Computed values

When unstrained MoN (P63mc) is measured, the band gap is 0 eV (a metal, no gap). At the HSE level, NiAs-type MoN (P63/mmc) (+5.4% shear strain between [11-20] and [1-100]) shows a computed energy gap of 0.00 eV. At the GGA-PBEsol level, L12 Ru3Nb (+2.4% axial strain along [110] at fixed cross-section) shows a N(E) within ~0.2 eV of EF of 1.154 states/eV per atom, an average electron speed at the Fermi level of 4.627 10⁵ m/s and an axial stress under uniaxial loading (tensile positive) of 10.86 GPa. According to r²SCAN, Sn2MgPbSeS3 (Cm, no. 8) (at the lattice parameters of PbCdSn2SeS3) has an effective mass of electrons of 0.31 m_0. At the GGA-PBEsol level, ZnAgCaSi2 (I-4m2, no. 119) shows a V/N of 17.9 Å³/atom. According to r2SCAN+rVV10, CdHgZn2S3Se (Cm) has a V/N of 23.0 Å³/atom. At the r²SCAN level, InScTe2 (R-3m, no. 166) shows a computed energy gap of 0.00 eV. According to r2SCAN+rVV10, NbHfS4 (P-3m1, no. 164) has a ΔEf of -1.54 eV atom⁻¹. At the PET-OMat-S (machine-learned potential) level, RuTa4 (I4/m, no. 87) shows a Voigt–Reuss–Hill shear modulus of 69.32 GPa, a Hill-averaged Young's modulus of 187.8 GPa, an elastic stiffness coefficient c11 of 299.5 GPa, an elastic stiffness coefficient c12 of 169.7 GPa, an elastic stiffness coefficient c13 of 173.3 GPa and an elastic stiffness coefficient c33 of 310.3 GPa.